First-principles data

DFT-PBEsol run on Al4As3Sb [Cm], neutral Al vacancy (site 2 of 4), under +1.2% of biaxial strain in the (10-10) plane (on the ordered crystal's own axes), 32-atom cell finished: mean radial displacement of the defect's first coordination shell (positive outward) = -0.123 Å, largest atomic shift in the host crystal = 0.162 Å
MACE-MPA-0 (machine-learned potential) run on ordered BiSbSe₁.₅Te₁.₅ [C2/m] finished: bulk modulus B_0 = 22 GPa
PET-OMat-S+D3(BJ) (machine-learned potential) run on BiSbS₃ [R3m], 2D form, 2 layers finished: cleavage energy E_cl = 0.3 J m-2
AM05 run on rutile-type rhodium dioxide, neutral native oxygen interstitial, 24-atom cell, O-rich (remark: doubtful: it includes the strain energy of another functional's geometry) finished: energy of formation = 3.1 eV
DFT-HSE06 run on hexagonal yttrium oxide [P-3m1], nitrogen substituting for oxygen (6-fold site), 16.7% N finished: computed max. energy gap near E_F = 2.732 eV, computed highest occupied to lowest unoccupied eigenvalue gap = 1.265 eV, net spin magnetisation per cell = 1 μ_B, maximum site-projected spin moment = 0.548 μ_B [expt.: undoped Y2O3 (bixbyite, Ia-3): band gap 5.5 eV]
DFT (LDA) run on TaNbO₅(010) [P2₁/m], 9.6 Å film finished: ionization potential = 6.3 eV
PET-OMat-S (machine-learned potential) run on Pt₂BiP₃ [P2₁] finished: transverse acoustic velocity v_T in polycrystalline form = 2.609 km s⁻¹, Debye temperature (elastic) = 328.2 K
DFT-PBE run on HfPdSi [Pnma], neutral hafnium vacancy defect, 24-atom cell finished: mean radial displacement of the defect's first coordination shell (positive outward) = -0.025 Å, largest atomic shift in the host crystal = 0.094 Å
DFT-r2SCAN run on ordered In₁.₅Al₀.₅O₃ [R3], mercury substituting for indium (site 3 of 3), 1 in 12 finished: net spin magnetisation per cell = 0.999 μ_B, maximum site-projected spin moment = 0.113 μ_B
DFT (LDA) run on CrMnP₂S₆ [C2] finished: DOS within ~0.2 eV of E_F = 0.265 states/eV per atom, spin polarization around the Fermi energy = -37.10 %, maximum site-projected spin moment = 4.270 μ_B
DFT-PBE run on Ti₂MnCo [P4/mmm] finished: lowest optical-branch frequency at the BZ center (negative for an imaginary mode) = 144.6 cm^-1
EAM (force field) run on body-centered cubic gold(111), 7.5 Å film finished: surface energy per unit area = 1.0 J m-2 [expt.: Au (Fm-3m): mean surface energy 1.41 J/m² (at melting point, in vacuum, zero creep)]
HSE06@PBE run on W₂MoS₄Se₂ [Cm], 2D form, 2 layers (remark: doubtful) finished: ionization potential = 5.3 eV
r2SCAN+D4 run on HgZnTe2 [R3m], (11-20) surface, 8.9 Å film finished: computed band gap E_g = 1.4 eV
DFT-PBE run on ordered Mg₀.₅Zn₀.₅Se(10-10) [P6₃mc], 3.6 Å film finished: surface energy per unit area = 0.3 J m-2
PW91 run on φ-AgIn2 [I4/mcm], (101) surface, 6.6 Å film (remark: doubtful: it includes the strain energy of another functional's geometry) finished: surface energy per unit area = 0.5 J m-2